formula	space group	case	functional	remark	highest Γ-point phonon frequency [cm^-1]	measured
cubic sodium hexafluoroarsenate (NaAsF6)	Fm-3m, No. 225	on the lattice of NaSbF6	DFT (PBEsol)	without LO-TO splitting	658	-
calcite-type magnesium carbonate	-	-	DFT (PBEsol)	without LO-TO splitting	1448	highest zone-centre phonon = 1446 cm⁻¹ (single crystal, Raman)
cubic AgCu2Al	F-43m, No. 216	-	DFT (PBEsol)	without LO-TO splitting	264	-
HgZnS2	P3m1	-	DFT (PBE)	without LO-TO splitting	307	-
rhombohedral TiNbSi2	R-3m, No. 166	-	SevenNet-l3i5 (machine-learned potential)	doubtful: it relaxed to a cell whose proportions differ from the given one's by over 8%; without LO-TO splitting	422	-
wurtzite germanium carbide	-	at 1.5 GPa	DFT (PBEsol)	without LO-TO splitting	762	-
ZrO2	P42/nmc	+3.6% uniaxial strain along [110]	DFT (PBEsol)	without LO-TO splitting	630	unstrained ZrO2 (tetragonal, P42/nmc): highest zone-centre phonon = 648 cm⁻¹ (powder, Raman spectroscopy)
tetragonal CuAlSiSe4	I-4, No. 82	-1.5% biaxial strain in the (001) plane	DFT (PBE)	without LO-TO splitting	406	-
B2NP	P3m1	-	GFN1-xTB (tight binding)	doubtful: it relaxed to a cell whose proportions differ from the given one's by over 8%; without LO-TO splitting	941	-
TlSe	I4/mcm	-	DFT (PBE)	without LO-TO splitting	183	-
tetragonal Ca2TiRuO6	P4/mmm, No. 123	-	MACE-MPA-0 (machine-learned potential)	without LO-TO splitting	730	-
zinc blende aluminum arsenide	-	-	DFT (PBEsol)	without LO-TO splitting	352	highest zone-centre phonon = 363 cm⁻¹ (zinc blende, Raman)